formula; space group; system; expt.; method; remark; result
B20 MnSi; P2_13; -; saturation moment per atom 0.2 μB (cubic B20, single crystal, SQUID magnetometry); r2SCAN; -; net moment 0.98 μB per atom
Ni2NdGe2; I4/mmm; -; -; LAK; -; net moment 0.86 μB per atom
SrInH3; Pm-3m; constrained to the LiSrH3 lattice; -; SCAN; -; density of states within about 0.2 eV of the Fermi level 0.353 states/eV per atom
CdPbCs2Br6; Pmm2; +1.2% [010] uniaxial strain; -; LDA; -; "longest distance from Pb to its first shell of neighbours 2.943 Å; mean transverse strain -0.295 %"
ordered AlP0.5As0.5; R3m; -; -; PW91; -; mean electron mass 0.33 electron masses
ordered NiGe0.5Si0.5; Pmn2_1; +0.75% [001] uniaxial strain; -; PBEsol; -; volume 12.5 Å³ per atom
InGaAl2O6; Cm; +1.5% biaxial strain in the (010) plane; -; LDA; -; hole mass (harmonic mean over directions) 2.761 m_e
HgScC2; P4/nmm; -; -; r2SCAN; -; theoretical band gap 0.00 eV
WTiO5; Pmn2_1; -0.75% (100) biaxial strain; -; PBE; -; volume 13.4 Å³ per atom
ordered In0.75Ga0.25N; Cm; Cm-type order, 46% pairs of dissimilar atoms; -; SCAN; doubtful: it includes the strain energy of another functional's geometry; energy relative to the Cm order with 42% unlike pairs -13.60 meV/atom
AlCd2AgS4; Pmn2_1; +2% (001) biaxial strain; -; PBEsol; -; volume 23.2 Å³ per atom
ordered CdS0.5Se0.5; P-6m2; -; -; SevenNet-0 (machine-learned potential); -; volume 22.6 Å³ per atom
Ni3Fe; I4/mmm; -2.4% biaxial strain in the (001) plane; unstrained Ni3Fe (phase not stated): ordered moment 2.91 μB (for Fe); PBEsol; -; "density of states within about 0.2 eV of the Fermi level 0.989 states/eV per atom; mean Fermi velocity 2.408 10⁵ m/s; spin polarisation near the Fermi level -66.88 %; largest spin moment on one atom 2.717 μB; energy relative to the unstrained cell 12.19 meV/atom; mean in-plane stress, positive in tension -7.943 GPa"
ZnHgSeTe; R3m; -; -; LDA; without LO-TO splitting; top optical phonon 217 cm⁻¹
BaSrMn2O6; P-6m2; no spin; -; PBE; -; energy relative to the ferromagnetic start 621.9 meV per Mn atom
WReS2Se2; P-6m2; at 6 GPa; -; PBE+D3(BJ); doubtful; density of states at the Fermi level 0.456 states/eV per atom
VTiO4; P2_1/c; +1.5% (001) biaxial strain; -; LDA; -; "longest distance from O to its first shell of neighbours 1.969 Å; strain normal to the (001) plane -1.180 %"
3C-SiC; F-43m; +2% [110] uniaxial strain; unstrained SiC (3C, F-43m): hole mass 0.45 m_e; PW91; -; "hole mass (harmonic mean over directions) 0.490 m_e; energy relative to the unstrained cell 5.615 meV/atom; uniaxial stress, positive in tension 8.554 GPa"
ordered Hf0.5Zr0.5O2; P-4m2; -3% (100) biaxial strain; -; MACE-MPA-0 (machine-learned potential); -; "energy relative to the unstrained cell 17.05 meV/atom; mean in-plane stress, positive in tension -8.325 GPa"
CuCsF2; R-3m; -; -; LDA; -; energy of formation -1.77 eV per atom
ordered Ta0.5Nb0.5C; P-6m2; under an applied pressure of 10 GPa; -; PBE; -; volume 12.7 Å³ per atom
Fe2BiLaO6; R3; ferromagnetic; Fe2BiLaO6 (orthorhombic perovskite, Pnma): band gap 2.17 eV (ceramic, UV-Vis-NIR diffuse reflectance); rVV10+U; -; theoretical band gap 1.13 eV
ordered W0.5Mo0.5S2; P-6m2; (0001) in-plane biaxial strain of +2.25%, no out-of-plane cell relaxation; unstrained W0.5Mo0.5S2 (alloy, P63/mmc): band gap 1.4 eV (photoluminescence at ambient conditions); GW (G0W0 from LDA); -; theoretical band gap 1.06 eV
ZrHf2SiO8; P-4m2; under an applied pressure of 1.5 GPa; -; PBE; -; volume 10.8 Å³ per atom
defect chalcopyrite In2CdTe4; -; +1.6% uniaxial deformation along [001], cell otherwise fixed; unstrained In2CdTe4 (I-4): electron mass 0.15 m_e (approximate, nearly independent of composition across the CdIn2Se4-In2CdTe4 alloys, thermoelectric power); LDA; -; mean electron mass 0.08 electron masses
Sc2LuAlO6; P-6m2; -; -; LDA; -; theoretical band gap 3.42 eV
BiSb3SeTe5; Imm2; -0.75% (001) biaxial strain; -; PBEsol; -; theoretical band gap 0.00 eV
Sb2SeTe2; R3m; -; Sb2SeTe2 (R-3m): volume 30.32 Å³/atom (302 K, diffraction); PBE+D3(BJ); -; volume 29.5 Å³ per atom
KCrSe2; R3m; -; -; PBE; -; volume 24.2 Å³ per atom
KFeMo2O8; P-3m1; -; -; PBE+U; -; volume 17.5 Å³ per atom
InAu; P3m1; -3% (0001) biaxial strain; -; PBE; -; volume 22.5 Å³ per atom
ordered InP0.5Sb0.5; P-4m2; -; -; PBE; -; volume 24.9 Å³ per atom